Calculated properties

According to SevenNet-l3i5 (machine-learned potential), PtPdSi (P-62m, no. 189) (-0.5% biaxial strain in the (0001) plane) has a volume of 15 Å³/atom.
According to DFT (PBE), vacancy-ordered double perovskite Cs2SnCl6 (Fm-3m) (-3% biaxial strain in the (110) plane, other dimensions held) has a lowest optical phonon at the zone centre (negative if imaginary) of 37.71 cm⁻¹.
At the DFT (PBE) level, MgSnSTe (P4/mmm) (at 1.5 GPa) shows a volume of 25 Å³/atom.
According to DFT (PBEsol), Rb3YF6 (I4/mmm, no. 139) has a volume of 23 Å³/atom. In the lab, it shows a volume of 20.16 Å³/atom (diffraction).
According to r2SCAN meta-GGA, Ta5NbC3 (Cm, no. 8) (-1% biaxial strain in the (100) plane) has a longest distance from C to its first shell of neighbours of 2.206 Å and a strain normal to the (100) plane of 0.724 %.
According to MACE-MPA-0 (machine-learned potential), LiBaP (P-62m, no. 189) has a lowest optical phonon at the zone centre (negative if imaginary) of 70.76 cm⁻¹.
According to DFT (PBEsol), Y3Sc2InN6 (Cm, no. 8) (-0.75% biaxial strain in the (010) plane) has a volume of 13 Å³/atom.
At the DFT-LDA level, GaN (gallium nitride) (P63/mmc, no. 194) shows an energy relative to the wurtzite structure of 589.4 meV/atom.